DFT results

Q: What does PBE give for the (100) surface of PbSn<sub>4</sub>SeTe<sub>4</sub> [I4mm] (6.8-Å-thick slab)?
A: The ionization potential is 4.39 eV.

Q: What does PBE give for the (10-10) surface of Na<sub>2</sub>ClBr [R-3m] (10.8-Å-thick slab)?
A: The ionization potential is 5.40 eV.

Q: What does PBE give for the (010) surface of sinoite (Si<sub>2</sub>N<sub>2</sub>O) (5.5-Å-thick slab)?
A: The ionization potential is 6.36 eV.

Q: What does LDA give for the (11-20) surface of Cd<sub>2</sub>Zn<sub>3</sub>S<sub>4</sub>Se [R3m] (5.9-Å-thick slab)?
A: The ionization potential is 5.97 eV.

Task: estimate the PBEsol result for the (110) surface of rutile MgF<sub>2</sub> (6.5-Å-thick slab).
Answer: ionization potential 9.14 eV

Task: estimate the PBE+D3(BJ) result for a free-standing 2D crystal of Zn<sub>2</sub>NCl [R3m] (1L) (remark: doubtful).
Answer: ionization potential 4.06 eV

Task: estimate the LAK result for the (010) surface of HfZrO4 [P21/m] (7.2 Å film).
Answer: ionization potential 6.33 eV

Q: What does HSE06 give for the (110) surface of KRbAu2 [Fm-3m] (11.6 Å film)?
A: The ionization potential is 3.45 eV.

Q: What does PBE+D3(BJ) give for a free-standing 2D crystal of Mo<sub>2</sub>SSe<sub>3</sub> [P2/m] (1L) (remark: doubtful)?
A: The ionization potential is 5.57 eV.

Q: What does PBEsol give for the (11-20) surface of Ca<sub>2</sub>NI [R-3m] (7.5-Å-thick slab)?
A: The ionization potential is 3.49 eV.

Q: What does PBEsol give for the (110) surface of galena (PbS) [Fm-3m] (16.7-Å-thick slab)?
A: The ionization potential is 4.55 eV.
In experiments on PbS (Fm-3m), the ionisation energy is 5 eV (photoemission threshold).

Task: estimate the LDA result for a free-standing 2D crystal of Sb<sub>2</sub>Se<sub>3</sub> [Pnma] (2 monolayers).
Answer: ionization potential 5.20 eV
When Sb2Se3 (orthorhombic, Pbnm setting, Pnma) is measured, the ionisation energy is 5.13 eV ((100) face, XPS valence band edge and secondary electron cut-off).

Task: estimate the PBE0@PBE result for the (11-20) surface of Mg<sub>2</sub>Zn<sub>2</sub>S<sub>3</sub>Se [P3m1] (3.9-Å-thick slab).
Answer: ionization potential 7.43 eV

Q: What does PBE give for a free-standing 2D crystal of ScTeCl (+1% in-plane biaxial strain) (remark: doubtful)?
A: The ionization potential is 4.79 eV.

Q: What does PBE give for a (112̄0) slab of Li₂CdSiGe₂ [R3m, rhombohedral] (4.3 Å slab)?
A: The ionization potential is 3.91 eV.

Q: What does PBE give for the (010) surface of γ-AlH<sub>3</sub> (3.7-Å-thick slab)?
A: The ionization potential is 6.24 eV.